Calculated properties

* ZrW2Mo (space group P2/m, monoclinic), at 10 GPa: DFT-LDA mean density of states in a window of roughly ±0.2 eV centred on EF 0.710 states/eV per atom, average Fermi velocity 5.412 10⁵ m/s
* Li2MgMn3O8 (space group R-3m), -0.8% biaxial strain in the (0001) plane: CHGNet 0.3.0 (machine-learned potential) volume per atom 10 A^3/atom
* NbMoCN (space group P3m1): GGA-PBE mean density of states in a window of roughly ±0.2 eV centred on EF 0.314 states/eV per atom
* Pb2ZrTiO6 (space group Amm2, orthorhombic), at 10 GPa: GGA-PBEsol longest Zr–X distance (X = first-shell neighbor) 2.205 Å, ΔV/V0 -6.711 %
* cubic CsPbF3: HSE06@PBE theoretical min. direct gap 3.978 eV
* PbHgTe2 (space group R3m), +1.2% biaxial strain in the (0001) plane: r²SCAN+D3(BJ) strain perpendicular to the (0001) plane -1.133 %
* KNa3Cr2F12 (space group P-4m2, tetragonal): PBE+U volume per atom 14 A^3/atom
* PbSiP2 (space group P3m1, trigonal), +1.6% biaxial strain in the (0001) plane, other dimensions held: HSEsol theoretical energy band gap 0.9 eV
* GeSi15 (space group Amm2, orthorhombic), +1.5% biaxial strain in the (010) plane: GGA-PBEsol harmonic mean of the directional hole effective masses 0.211 m_0, energy relative to the unstrained structure 5.744 meV atom⁻¹, average in-plane stress (tensile positive) 2.974 GPa
* Bi5Sb3 (space group R3m, rhombohedral): PW91 B0 33 GPa
* tetragonal MgF2: GGA-PBEsol volume per atom 11 A^3/atom; vs expt.: volume 10.73 Å³/atom (diffraction)
* WMo6C7 (space group Cm, monoclinic): GGA-PBE minimum distance from W to its nearest neighbors 2.197 Å, longest W–X distance (X = first-shell neighbor) 2.202 Å
* Lu2Bi2AsCl (space group P3m1, trigonal), on the lattice of Y2Bi2AsCl: vdW-DF-cx mean density of states in a window of roughly ±0.4 eV centred on EF 0.642 states/eV per atom
* Ag2CuIn (space group I-4m2), on the lattice of Ag2CuAl: AM05 mean density of states in a window of roughly ±0.2 eV centred on EF 0.285 states/eV per atom, average Fermi velocity 11.62 10⁵ m/s
* SrPbSn2O6 (space group P4/mmm): WC theoretical energy band gap 1.4 eV
* Ti3Nb3Al2C4 (space group P-3m1, trigonal), +2% biaxial strain in the (0001) plane: GGA-PBEsol strain perpendicular to the (0001) plane -1.556 %
* CdIn2Se4 (space group I-42m, tetragonal), at 4.5 GPa: PET-OMat-S (machine-learned potential) volume per atom 27 A^3/atom
* PtSe2 (space group P63/mmc, hexagonal): PBE+D3(BJ) ΔEf 0.0 eV atom⁻¹
* Co2NiMn (space group I4/mmm, tetragonal), on the lattice of Co2NiAl: revPBE magnetization M 1.7 μ_B/atom
* Ni5Pd3 (space group I4/mmm, tetragonal), +0.5% biaxial strain in the (001) plane: MACE-MPA-0 (machine-learned potential) volume per atom 13 A^3/atom
* Pb3Zn3S2Se4 (space group P4mm, tetragonal): GGA-PBE theoretical energy band gap 0.0 eV
* InNbCSn (space group P3m1), at 0.5 GPa: GGA-PBE a-axis lattice constant 3.438 Å, unit-cell edge length c 8.024 Å, crystal density 6.843 g/cm³, average nearest-neighbour interatomic distance 2.219 Å, average distance from the Nb site to its first coordination shell 1.899 Å
* NbV3O8 (space group Cm, monoclinic), spins alternating (010) planes: HSE06 hybrid DFT maximum site-projected spin moment 1.362 μB
* Ga3Al2N5 (space group R3m, rhombohedral), -0.75% biaxial strain in the (0001) plane: r²SCAN+rVV10 electron effective mass 0.23 m_0
* TiSiC2 (space group P63mc): GGA-PBE C33 354.4 GPa, C44 39.19 GPa, polycrystalline Poisson's ratio ν (Hill average) 0.316, speed of sound (longitudinal, polycrystalline) 8.940 km s⁻¹, transverse acoustic velocity vT in polycrystalline form 4.639 km s⁻¹, Debye temperature from elastic wave velocities 678.6 K
* ScTaO4 (space group I-4m2, tetragonal): WC (remark: doubtful) electron effective mass 0.48 m_0
* GeSi5C6 (space group P3m1), on the lattice of SnSi5C6: r2SCAN meta-GGA harmonic mean of the directional hole effective masses 0.561 m_0
* BiSb3Se3Te3, nanosheet, +1.2% biaxial strain in its plane: HSE06@PBE theoretical min. direct gap 1.240 eV
* orthorhombic perovskite KNbO3: r2SCAN meta-GGA volume per atom 13 A^3/atom; vs expt.: volume 12.94 Å³/atom (diffraction)
* BiTeI, nanosheet, +0.75% biaxial strain in its plane: PBEsol+D3 (remark: doubtful) valence band maximum below the vacuum level 5.6 eV
* ScMnBC (space group P4mm, tetragonal): MACE-MPA-0 (machine-learned potential) C44 18.18 GPa
* Si4Ge3Sn (space group Pm, monoclinic), +1.5% biaxial strain in the (100) plane: HSEsol (remark: doubtful: the step to a band edge, which was taken from another method's bands, may not hold here) theoretical energy band gap 0.0 eV